Calculated properties

CsCl-type PtAl, neutral missing Al atom, simulation box of 32 atoms | DFT (PBEsol) | N(E) within ~0.4 eV of E_F: 0.353 states/eV per atom
rock-salt BaTe (space group #225) | DFT (PBEsol) | volume: 42.0 Å^3/atom; vs measured: volume 42.62 Å³/atom (diffraction)
Ta5NbC6 (space group #10), Ti atom occupying a Ta lattice site (site 3 of 3), on 1 of 10 sublattice sites | DFT (PBE) | N(E) within ~0.4 eV of E_F: 0.323 states/eV per atom
LuAlO3 (space group #161) | DFT (PBEsol) | static ε_r: 16.2; vs measured: LuAlO3 (orthorhombic, Pnma): static permittivity 12 (film, accumulation capacitance)
wolframite InTaO4, neutral Ta-on-In antisite, simulation box of 24 atoms | DFT (PBE) (remark: doubtful) | net spin magnetisation per cell: 0.424 Bohr magnetons | maximum spin magnetic moment on a single atom: 0.201 Bohr magnetons
In2AlAs2Sb (space group #44) | PET-OMAD-S+D3(BJ) (machine-learned potential) | compression modulus: 57 GPa
In3PAsSb (010) (space group #44), 8.9 Å thick layer | DFT (PBEsol) | calculated minimum vertical band gap: 0.580 eV
CSi3 (space group #160) | DFT (PBEsol) | a-axis lattice constant: 3.300 Å | lattice parameter c: 18.03 Å
FeCu (space group #123) | DFT-LDA | N(E) within ~0.4 eV of E_F: 0.879 states/eV per atom | spin polarization P close to the Fermi level: -42.88 % | maximum spin magnetic moment on a single atom: 2.243 Bohr magnetons; vs measured: Fe0.5Cu0.5 (alloy, Fm-3m): ordered moment 2.35 μB (for Fe, low-temperature saturation magnetization)
HfZr5N6 (space group Pmmm), O substituting for N (site 4 of 4), 1 in 12 | DFT (PBEsol) | energy of substitution: -1.37 eV
ordered Mg0.25Cd0.5Zn0.25S (space group #6), Cl atom occupying a S lattice site (next to 1 Cd, 2 Mg and 1 Zn), 12.5% chlorine, -1.2% biaxial epitaxial strain on (001), i.e. {10-10} referred to the hexagonal parent cell | DFT (PBEsol) | calculated widest DOS gap near the Fermi level E_F: 1.197 eV | calculated occupied-unoccupied gap: 0.000 eV
SiGeO4 (space group Cmmm), (100) surface, 9.2 Å film | PW91 (remark: doubtful: it includes the strain energy of another functional's geometry) | surface formation energy: 1.13 J/m²
Al3Zn (111) (space group #221), 11.6 Å thick layer | DFT-LDA | calculated bandgap energy: 0.00 eV
ordered NiGe0.5Si0.5 (100) (space group #31), 5.1 Å thick layer | DFT (PBE) | E_vac − E_F: 4.53 eV
ordered In0.5Ga0.25Al0.25Sb (space group #156), Pb atom occupying an In lattice site (site 2 of 2), on 1 of 8 sublattice sites | PET-MAD-S 1.6 (machine-learned potential) | energy of substitution: 0.85 eV
ordered Na0.5Li0.5SbSe2 (010) (space group #8), 14.3 Å thick layer | HSE06@PBE | calculated bandgap energy: 0.58 eV
ordered CdSe0.5Te0.5 (space group #156), neutral missing Cd atom (site 2 of 6), simulation box of 36 atoms | DFT (PBE) | calculated occupied-unoccupied gap: 0.000 eV
MnP, (001)-oriented film, ~9 Å thick, outermost P replaced by Sb | DFT (PBE) | E_vac − E_F: 4.76 eV
Be4NiSi (space group #216) | WC (remark: doubtful) | N(E) within ~0.4 eV of E_F: 0.234 states/eV per atom
Ni2B (100) (space group #140), 4.9 Å thick layer | DFT-LDA | surface formation energy: 3.29 J/m²
B2 YIr (110), 19.1 Å thick layer | SevenNet-0 (machine-learned potential) | surface formation energy: 1.09 J/m²
HfNbS4, neutral missing Hf atom in a sheet, 36-atom simulation cell, biaxially strained in-plane by +1% | DFT-LDA | E_vac − E_F: 5.85 eV
half-Heusler NiMnSb (110) (space group #216), 6.2 Å thick layer | DFT (r2SCAN) | magnetic moment: 1.34 μ_B/atom
InGa5Te6 (space group #8), nanosheet, 2-layer | DFT-LDA | cleavage energy E_cl: 0.16 J/m²